Calculated properties

Eu2ZrTiO6 (space group P4/mmm) by MACE-MPA-0 (machine-learned potential) (remark: without LO-TO splitting) => maximum zone-center phonon frequency (no LO-TO splitting) 710 cm^-1
SnSe₂, atomically thin sheet by revPBE => calculated energy gap 0.85 eV
BaTiO3 (space group Amm2), +2% biaxial strain in the (001) plane by GW (G0W0 from PBE) => calculated minimum vertical band gap 3.973 eV; vs lab value: unstrained BaTiO3 (tetragonal, P4mm): smallest direct gap 3.05 eV (single crystal, 298 K, from k^2 extrapolation, optical absorption edge)
GaS (space group P6₃mc, hexagonal) by HSE => calculated energy gap 2.28 eV; vs lab value: GaS (beta polytype, hexagonal, P63/mmc): band gap 2.59 eV (77 K)
ordered Ta₀.₂₅Nb₀.₇₅P (space group C2, monoclinic), uniaxial strain ∥ [100]: +1% by r²SCAN => calculated energy gap 0.00 eV
Ag₂CuAl (space group P3m1, trigonal), at a pressure of 2.5 GPa by GGA-PBEsol (remark: doubtful: the k-mesh, or the interpolation on it, may be too coarse) => DOS within ~0.2 eV of EF 0.199 states/eV per atom, average Fermi velocity 10.42 10⁵ m/s
Y₄GaSb (space group R-3m, rhombohedral) by DFT-LDA => volume 27.5 Å³ per atom
InGaO3 (space group R3c) by r2SCANh => calculated energy gap 3.25 eV; vs lab value: InGaO3 (β-Ga2O3 type, C2/m): band gap 3.3 eV (approximate)